First-principles data

Mg4In14Sb17 (space group Cm) was studied in r²SCAN, where its formation energy from the elements equals -0.27 eV/atom.
SrScZrN<sub>3</sub> (space group P2/c) was studied in r²SCAN, where its formation energy from the elements equals -1.74 eV/atom.
Within r²SCAN, MgGa2SnO6 (space group Pna21) is found to have a formation energy from the elements of -2.20 eV/atom.
stishovite (SiO2) (space group P42/mnm) was studied in PBE0, where its formation energy from the elements equals -2.76 eV/atom. As measured, it has a formation enthalpy of -874.4 kJ/mol (stishovite, 298 K).
Nb6C (space group P21/m) was studied in r²SCAN, where its formation energy from the elements equals -0.22 eV/atom.
zincblende MnAs was studied in r²SCAN, where its formation energy from the elements equals -0.17 eV/atom. Experiment gives MnAs (P63/mmc) a formation enthalpy of -59.9 kJ/mol, or -0.3104 eV/atom (powder).
Within r²SCAN, MnPd (space group P2<sub>1</sub>/c) is found to have a formation energy from the elements of -0.43 eV/atom.
Within r²SCAN, Nb5Fe3 (space group C2/m) is found to have a formation energy from the elements of 0.14 eV/atom.
CaYNiF7 (space group P21) was studied in r2SCAN+U, where its formation energy from the elements equals -3.74 eV/atom.
Within r2SCAN+rVV10, InAlSnO<sub>5</sub> (space group P2/m) is found to have a formation energy from the elements of -2.35 eV/atom.
Within r²SCAN, V<sub>3</sub>Co<sub>3</sub>GaGe<sub>2</sub> (space group P-62m) is found to have a formation energy from the elements of -0.22 eV/atom.
Within r2SCAN+rVV10, HgSn<sub>8</sub> (space group R-3m) is found to have a formation energy from the elements of 0.06 eV/atom.